Simulation summary

C3CrMoNW2 (space group P1, #1) by PET-OMat-S (machine-learned potential) => mean atomic volume 9.9 Å³/atom
CaMg5Y4 (space group P4/mmm) by r2SCAN+D3(BJ) => mean atomic volume 27.8 Å³/atom
MoRh3Zn2 (space group P4/mmm) by r2SCAN+rVV10 => mean atomic volume 13.6 Å³/atom
B4PuRu (space group Cmmm, #65) by r2SCAN (remark: not the ground state) => mean atomic volume 10.3 Å³/atom
Lu2Cu2Co2As3P (space group C2) by SevenNet-l3i5 (machine-learned potential) => mean atomic volume 15.7 Å³/atom
At2Cl2Cs2Pb (space group I4/mmm, #139) by r2SCAN => mean atomic volume 45.7 Å³/atom
CaGa2PtRh (space group P4/nmm, #129) by PBEsol => mean atomic volume 18.3 Å³/atom
silyl rubidium (space group P2_1/m, #11) by PBEsol => mean atomic volume 17.2 Å³/atom
AgScTe2 (space group P-3m1, #164) by r2SCAN => mean atomic volume 26.5 Å³/atom
Al2GaRhSc3Sn2 (space group Amm2, #38) by HSE06 => mean atomic volume 19.4 Å³/atom
H2KNiO5P (space group Pmn2_1, #31) by r2SCAN => mean atomic volume 10.7 Å³/atom
MgSO4 (space group I-4) by r2SCAN => mean atomic volume 17.0 Å³/atom [measured: MgSO4 (Pnma): volume 11.39 Å³/atom (300 K, diffraction)]
sodium azide (space group C2/m, #12) by r2SCAN => mean atomic volume 13.8 Å³/atom
O12ScY7 (space group Pm, #6) by HSE06 => mean atomic volume 12.6 Å³/atom
RuTi5 (space group P6_3/mmc, #194) by PET-OMat-S (machine-learned potential) => mean atomic volume 16.7 Å³/atom
C3Lu2N6 (space group R32, #155) by PET-OMAD-S (machine-learned potential) => mean atomic volume 14.7 Å³/atom [measured: volume 15.16 Å³/atom (293 K, diffraction)]
S2ScTe (space group P2_1/m, #11) by r2SCAN+D3(BJ) => mean atomic volume 21.0 Å³/atom
MgCoZn12 (space group C2/m) by SevenNet-l3i5 (machine-learned potential) => mean atomic volume 15.1 Å³/atom
CdGa7Mg (space group Imm2, #44) by SevenNet-l3i5 (machine-learned potential) (remark: doubtful: it relaxed to a cell whose proportions differ from the given one's by over 8%) => mean atomic volume 19.6 Å³/atom
NTi3Zn (space group R-3m, #166) by PET-MAD-S 1.6 (machine-learned potential) => mean atomic volume 13.6 Å³/atom
Co4CuFePd5Pt (space group Pm, #6) by HSE06 (remark: doubtful: the cell isn't fully relaxed) => mean atomic volume 14.1 Å³/atom
Ca5Pd2 (space group C2/c, #15) by PBEsol => mean atomic volume 28.8 Å³/atom
AgAlY (space group P-6m2, #187) by r2SCAN => mean atomic volume 21.6 Å³/atom
Zr2FePtSb2 (space group I-42d) by r2SCAN => mean atomic volume 20.2 Å³/atom